Simulation summary

LaHg2 (P6/mmm); MACE-MPA-0 (machine-learned potential); average volume per atom: 27 Å³/atom [lab value: volume = 25.83 Å³/atom (diffraction)]
Pb4Sn2P2O13 (Imm2, orthorhombic); PBE; average volume per atom: 13 Å³/atom
BeCl2 (P3121); PBE; average volume per atom: 22 Å³/atom [lab value: BeCl2 (Ibam): volume = 22.58 Å³/atom (diffraction)]
Au2V3S6Te (P-62m, hexagonal); r2SCAN; average volume per atom: 17 Å³/atom
chalcopyrite copper thiogallate; PBEsol+D3(BJ); average volume per atom: 18 Å³/atom [lab value: volume = 18.75 Å³/atom (diffraction)]
rock-salt chromium(III) nitride; PBE (remark: not the ground state; doubtful); average volume per atom: 9 Å³/atom [lab value: volume = 8.92 Å³/atom (diffraction)]
Ca3Ir2CrO9 (Cmcm); PBE+U; average volume per atom: 12 Å³/atom
Ta-Co-Ag compound Ta2Co3Ag (R-3m, rhombohedral); MACE-MPA-0 (machine-learned potential); average volume per atom: 14 Å³/atom